DFT results

1. La4Cu3Ge2O6 (C2/m): r²SCAN volume 16 Å³ per atom
2. Cu2HgPbTe4 (I-42m): r²SCAN+rVV10 volume 31 Å³ per atom
3. AsBeGaTe (R3m): r²SCAN+rVV10 volume 23 Å³ per atom
4. NaAlTe2 (I4/mcm): r²SCAN+rVV10 volume 29 Å³ per atom
5. B2CaFe (Pnma): r²SCAN volume 12 Å³ per atom
6. CMn2 (Pbcn): r²SCAN volume 10 Å³ per atom
7. NNi2Zr4 (Fd-3m): r²SCAN volume 16 Å³ per atom
8. B8Br3Ir6Pt2 (P-1): r²SCAN volume 19 Å³ per atom
9. Ru2SnY2 (Immm): r²SCAN volume 21 Å³ per atom
10. Ag3Pd (Cmmm): r²SCAN volume 17 Å³ per atom
11. Ni4O27V9 (P-1): r²SCAN+U volume 11 Å³ per atom
12. Ca4Mg5O4Rh2 (I4/mmm): r²SCAN+rVV10 volume 16 Å³ per atom
13. Be3N2 (Pn-3m): r²SCAN volume 7 Å³ per atom; vs expt.: Be3N2 (Ia-3): volume 6.75 Å³/atom (diffraction)
14. CsTi5O8 (P1): r²SCAN volume 13 Å³ per atom
15. I6Li2Pa (P-31c): r²SCAN+rVV10 volume 36 Å³ per atom
16. Ni2O8PbV2 (R-3): r²SCAN+U volume 12 Å³ per atom